Computed values

| crystal | symmetry | system | theory | cell volume per atom [Å^3/atom] | measured |
|---|---|---|---|---|---|
| Hf₆N₂O | P3̄1m | - | HSE | 15.3 | - |
| VTiCN | R3̄m | - | r²SCAN | 9.3 | - |
| CaO2 | Cmcm | - | PET-MAD-S 1.6 (machine-learned potential) | 14.0 | - |
| MgZn₂CdTe₄ | Pm | - | WC | 31.4 | - |
| BaVN₃ | Cmcm | at 4 GPa | r2SCAN+SOC | 15.0 | - |
| Li2InAlSeS3 | P1 | +0.8% biaxial strain in the (001) plane | r²SCAN | 22.2 | - |
| HfTiCu | I4mm | uniaxial strain ∥ [100]: -1.5% | GGA-PBEsol | 16.4 | - |
| HfZrPtSe6 | P3m1 | +0.5% biaxial strain in the (0001) plane | DFT-LDA | 22.4 | - |
| SnHfSi₂O₇ | C2 | - | MACE-MPA-0 (machine-learned potential) | 13.1 | - |
| Ru₂IrSi₃ | P4/mmm | - | HSE | 12.5 | - |
| AcGaF₆ | R3̄m | at 8 GPa | r²SCAN | 12.0 | - |
| MgS | R3m | - | r2SCAN+D4 | 22.5 | MgS (Fm-3m): volume = 17.61 Å³/atom (diffraction) |